DFT results

crystal; space group; method; remark; result; lab value
cubic perovskite RbCoF3; -; r²SCAN+rVV10; -; spin moment per Co atom 2.59 μB; RbCoF3 (phase not stated): ordered moment = 3 μB (for Co, 4.2 K)
wolframite-type InTaO4; -; DFT (r2SCAN); -; "cell length a 4.843 angstrom; lattice constant b 5.799 angstrom; lattice constant c 5.168 angstrom; unit cell parameter beta 91.31 °"; a = 4.826, b = 5.775, c = 5.155 Å (wolframite, powder XRD, on the paper's own axes)
HoRh; Pm-3m; vdW-DF3-opt2; -; cell length a 3.374 angstrom; a = 3.387 Å (CsCl type)
o-LiBH4; -; MS2; -; "cell length a 7.110 angstrom; lattice constant b 4.364 angstrom; lattice constant c 6.517 angstrom"; -
spinel Ag2MoO4; -; HSEsol; -; highest zone-center phonon frequency with LO-TO splitting 921 cm-1; -
P-phase NaNbO3; Pbcm; DFT (LDA); -; formation energy per atom -2.81 eV/atom; formation enthalpy = -1299 kJ/mol, or -2.692 eV/atom (orthorhombic perovskite, powder, 298 K, oxide melt solution calorimetry with thermochemical cycle)
alpha-quartz-type GaAsO4; P3121, No. 152; PBE+D3; -; formation energy per atom -1.49 eV/atom; formation enthalpy = -240.6 kcal/mol (298 K)
2H-SnS2; -; hybrid DFT (HSE06); the highest polar mode's; frequency of the q = 0 transverse optical mode 355 cm-1; -
cubic PrFe4P12; Im-3, No. 204; r²SCAN+D4; -; "single-crystal elastic constant C33 356 GPa; single-crystal elastic constant C44 127 GPa; single-crystal elastic constant C66 127 GPa"; -
ZnWO4; P2/c; HSEsol; -; ε(0) 17.2; static permittivity = 16.6
pyrite-type NiSe2; -; r²SCAN0; -; cell length a 6.113 angstrom; a = 5.96 Å (pyrite)
rhombohedral Zn2In2S5; R3m, No. 160; DFT (r2SCAN); -; formation energy per atom -0.79 eV/atom; -
hexagonal Eu9MgB20O41S2; P63/m, No. 176; DFT-PBE; -; formation energy per atom -2.63 eV/atom; -
cubic BaF2; Fm-3m, No. 225; B3LYP; -; ε∞ 2.17; electronic permittivity = 2.15 (fluorite, 298 K)
tetragonal ThOTe; P4/nmm, No. 129; r²SCAN0; it relaxed far from the starting structure; calculated electronic band gap 2.33 eV; optical gap = 1.45 eV (at an unstated temperature, by optical absorption, on a single crystal)
Ba6SbB3S12; P21/c; DFT (r2SCAN); -; calculated smallest valence-to-conduction band separation at the same k-point 2.87 eV; -
monoclinic RbBiGeS4; P21/c, No. 14; BLYP; it relaxed far from the starting structure; formation energy per atom -0.65 eV/atom; -
diamond-cubic Ge; -; DFT (r2SCAN); -; "isotropic shear modulus 55.2 GPa; E_iso 132 GPa; isotropic Poisson's ratio 0.193; single-crystal elastic constant C11 126 GPa; single-crystal elastic constant C12 44.1 GPa; single-crystal elastic constant C13 44.1 GPa"; shear modulus = 56.6 GPa (diamond, isotropic polycrystal average), Young's modulus = 128 GPa, Poisson's ratio = 0.28, C11 = 129 GPa (diamond), C12 = 48.3 GPa (single crystal, 298 K)
stannite Cu2ZnGeSe4; I-42m; vdW-DF3-opt2; -; formation energy per atom -0.33 eV/atom; -
full-Heusler Co2TiSi; -; AM05; -; total magnetic moment per atom 0.46 μB per atom; saturation moment per atom = 0.49 μB (L2_1)
ceria (CeO2); Fm-3m; RPBE; -; ε∞ 7.97; electronic permittivity = 5.31 (single crystal, transmissivity and reflectivity)
triclinic CuWO4; P-1; RPBE; it relaxed far from the starting structure; "single-crystal elastic constant C33 137 GPa; single-crystal elastic constant C44 49.8 GPa; single-crystal elastic constant C66 49.6 GPa"; -
cubic KCoF3; -; HSEsol; -; spin moment per Co atom 2.62 μB; ordered moment = 3.3 μB (perovskite, for Co)
akimotoite (MgSiO3); R-3; r²SCAN0; -; "isotropic shear modulus 143 GPa; E_iso 355 GPa; isotropic Poisson's ratio 0.239; single-crystal elastic constant C11 496 GPa; single-crystal elastic constant C12 164 GPa; single-crystal elastic constant C13 87.9 GPa"; "shear modulus = 132 GPa (akimotoite), Poisson's ratio = 0.24 (akimotoite), C11 = 472 GPa (ilmenite, single crystal), C12 = 168 GPa (ilmenite structure, 298 K), C13 = 70 GPa (ilmenite structure, 298 K); MgSiO3 (phase not stated): Young's modulus = 90 GPa (ceramic)"
Si-I; -; r²SCAN+D3; -; ε∞ 11.7; electronic permittivity = 11.8 (square of refractive index, optical refractive index)
hexagonal La3CuGeSe7; P63, No. 173; revPBE; -; cell volume per atom 26.9 Å^3/atom; volume = 25.46 Å³/atom (diffraction)
cubic NaI; Fm-3m, No. 225; r²SCANh; -; bulk elastic modulus 17 GPa; bulk modulus = 15 GPa (cubic, polycrystal, 293 K)
orthorhombic Ba2SiO4; Pnma, No. 62; vdW-DF-cx; -; "cell length a 7.483 angstrom; lattice constant b 5.759 angstrom; lattice constant c 10.184 angstrom"; a = 7.513, b = 5.772, c = 10.225 Å (diffraction, on the paper's own axes)
Heusler Pd2HfAl; -; optB88-vdW; -; formation energy per atom -0.82 eV/atom; -
olivine Tm2ZnS4; -; RPBE; -; formation energy per atom -1.66 eV/atom; -
orthorhombic CuSCN; Pbca, No. 61; r²SCAN+D3; -; calculated electronic band gap 2.55 eV; CuSCN (beta, hexagonal (rhombohedral), R3m): band gap = 3.6 eV (powder, UV-visible absorption)
tetragonal ThOS; P4/nmm, No. 129; rev-vdW-DF2; -; "cell length a 3.965 angstrom; lattice constant c 6.761 angstrom"; a = 3.963, c = 6.746 Å (PbFCl type)